At the WC level, CaGeO7SiZr [P1, No. 1] shows a theoretical Eg^dir of 4.647 eV.

Measurements on Ba2BiO6Ta (R-3) find a band gap of 3.2 eV (film, 40 nm, optical absorption). According to PBEsol, cubic double perovskite Ba2BiO6Ta (at 10 GPa) has a theoretical Eg^dir of 2.269 eV.

At the PBEsol level, CdCl6CsIn [P312, No. 149] shows a theoretical Eg^dir of 3.650 eV.

According to PBEsol, HgPbSe2 [P-4m2, No. 115] has a theoretical Eg^dir of 0.577 eV.

According to HSE06, S5SnSr4 [I4/m, No. 87] has a theoretical Eg^dir of 2.282 eV.

According to HSE06+D3, C18H16Cl2N4Pd [P-1] (at 1 GPa) has a theoretical Eg^dir of 4.241 eV.

At the HSE06 level, As8GeMg4Sn3 [P1, No. 1] (uniaxial ε_[001] = +2%, ε⊥ = 0) shows a theoretical Eg^dir of 1.277 eV, a strain-induced change in total energy of 2.729 meV atom⁻¹ and a uniaxial stress (tension positive) of 1.722 GPa.

At the LMBJ level, C26H12F2N2O4 [P21/c, No. 14] shows a theoretical Eg^dir of 1.882 eV.

Experiment gives unstrained Cu2SiTe4Zn (stannite, I-42m) a band gap of 1.47 eV (300 K, direct). According to M06-HF, stannite-type Cu2SiTe4Zn ((001) plane strained biaxially by +0.8%) has a theoretical Eg^dir of 5.976 eV.

According to r2SCAN, Mg2O3Se2Zn3 [P1, No. 1] has a theoretical Eg^dir of 1.667 eV.

At the r2SCAN level, Mg3Se7Zn4 [R3m, No. 160] shows a theoretical Eg^dir of 2.097 eV.

At the BEEF-vdW level, Pb2In2S3Po2 [P-3m1] (+0.8% biaxial strain in the (0001) plane) (remark: doubtful: the gap is so narrow that the bands may be crossed or inverted) shows a theoretical Eg^dir of 0.028 eV.

At the PBEsol level, CdF6MgRb2 [Fm-3m, No. 225] ((001) plane strained biaxially by -2%) shows a theoretical Eg^dir of 5.077 eV.

In experiments on MgO6Sb2 (P42/mnm), the band gap is 4.05 eV (powder, UV-vis diffuse reflectance). According to HSE12, MgO6Sb2 [P-31m, No. 162] has a theoretical Eg^dir of 4.855 eV.

In the lab, unstrained Cu2GeS3 (Cc) shows a band gap of 1.59 eV (exciton photoluminescence). At the HSE06 level, Cu2GeS3 [Imm2] (+1.5% biaxial strain in the (001) plane) (remark: doubtful) shows a theoretical Eg^dir of 0.619 eV.

At the HISS+SOC level, SrSb4O6Br2 [I4/mmm] shows a theoretical Eg^dir of 1.948 eV.

At the M05 level, MgZn5S6 [C222] (-1% uniaxial strain along [001]) shows a theoretical Eg^dir of 4.448 eV and a median energy of optical excitations of 8.616 eV.

At the r2SCAN level, NaNbS2 [P-6m2, No. 187] ((0001) plane strained biaxially by -1%) shows a theoretical Eg^dir of 1.650 eV.

According to PBEsol, GaN3Sc2 [Cmcm, No. 63] ((100) plane strained biaxially by -1.5%) has a theoretical Eg^dir of 1.297 eV.

According to r2SCANh, Hg4Pb4S7Se [P3m1, No. 156] has a theoretical Eg^dir of 0.671 eV.

At the PBEsol level, Be2HgSTe4Zn2 [P1, No. 1] shows a theoretical Eg^dir of 1.532 eV.

According to RS-DDH, GeN8Si4Sn [I-4, No. 82] has a theoretical Eg^dir of 4.677 eV.

At the HSE06 level, BaKLaS3 [Cmcm, No. 63] (in the unit cell of BaLaAgS3) shows a theoretical Eg^dir of 2.771 eV.

According to HSE06, MgBeHg4S6 [Cm] has a theoretical Eg^dir of 1.692 eV and a hole effective mass (harmonic mean over directions) of 0.444 m0.